Computed values

According to DFT (r2SCAN), tetragonal MgLaYAl (P4/nmm) has an average volume per atom of 27 Å³/atom.
According to MACE-MPA-0 (machine-learned potential), cubic NaBaPbNbO6 (F-43m) has an average volume per atom of 15 Å³/atom.
According to rVV10, Kr (Fm-3m) (at 6 GPa) has an average volume per atom of 30 Å³/atom.
According to DFT (r2SCAN), orthorhombic WTi2IrO8 (Cmm2) (at 5 GPa) has an average volume per atom of 11 Å³/atom.
According to PET-MAD-S 1.6+D3(BJ) (machine-learned potential), orthorhombic C4H3IN2 (Pnma) has an average volume per atom of 13 Å³/atom.
According to HSE06+D3, triclinic ordered SnS1.5Se0.5 (P1) has an average volume per atom of 25 Å³/atom.
At the rev-vdW-DF2 level, V6WSi (Pm-3) shows an average volume per atom of 13 Å³/atom.
At the PET-MAD-S 1.6 (machine-learned potential) level, rhombohedral double perovskite Ba2BiSbO6 (-0.5% isotropic strain within the (0001) plane) shows an average volume per atom of 16 Å³/atom. In experiments on unstrained Ba2BiSbO6 (R-3), the volume is 15.66 Å³/atom (diffraction).